HSE06 run on Ba3TeO6 (P21/c) finished: calculated smallest direct gap = 5.36 eV, calculated fundamental gap including spin–orbit effects = 5.26 eV
HSE06 run on NaLiCaZrF8 (C2) finished: calculated smallest direct gap = 8.62 eV, calculated density = 3.50 g/cc
HSE06 run on KLiCuPO4 (P32) finished: calculated smallest direct gap = 4.64 eV, calculated density = 3.19 g/cc, energy above the lowest-energy combination of other phases = 81 meV/atom
HSE06 run on stillwellite-type BaBAsO5 finished: calculated smallest direct gap = 5.82 eV
HSE06 run on Y3BiO7 (Pnma, #62) finished: calculated smallest direct gap = 3.17 eV
HSE06 run on Zr5Ge3O16 (I-4, #82) finished: calculated smallest direct gap = 5.78 eV
HSE06 run on Ba4Bi2O (I4mm, #107) finished: calculated smallest direct gap = 1.11 eV
HSE06 run on Sm4Cd2PdPtO12 (P-1) (remark: 4f levels left out) finished: calculated smallest direct gap = 2.62 eV, calculated fundamental gap including spin–orbit effects = 2.52 eV
HSE06 run on LiLa2NbO6 (P21/c, #14) finished: calculated smallest direct gap = 5.23 eV, calculated fundamental gap including spin–orbit effects = 5.16 eV, calculated density = 6.10 g/cc, energy above the lowest-energy combination of other phases = 12 meV/atom
r2SCAN run on MgCr2O4 (Fd-3m, #227) finished: calculated smallest direct gap = 2.79 eV [measured: MgCr2O4 (Fd-3m): band gap = 3.47 eV (nanostructure, UV-vis absorbance)]
HSE06 run on CaAs2O6 (P-31m, #162) finished: calculated smallest direct gap = 6.01 eV, calculated fundamental gap including spin–orbit effects = 5.71 eV
r2SCAN run on Au2SnWO6 (C2, #5) finished: calculated smallest direct gap = 0.44 eV
HSE06 run on LiMgMnV6O12 (Imma) finished: calculated smallest direct gap = 1.95 eV, calculated density = 4.34 g/cc, energy above the lowest-energy combination of other phases = 14 meV/atom
r2SCAN+U+rVV10 run on Cu2TiSi4O12 (C2/m, #12) finished: calculated smallest direct gap = 2.32 eV
HSE06 run on Mg4As2Te (P63/mmc, #194) finished: calculated smallest direct gap = 1.98 eV
HSE06 run on Ba2NdSbO6 (R-3, #148) (remark: 4f levels left out) finished: calculated smallest direct gap = 5.81 eV, calculated fundamental gap including spin–orbit effects = 5.73 eV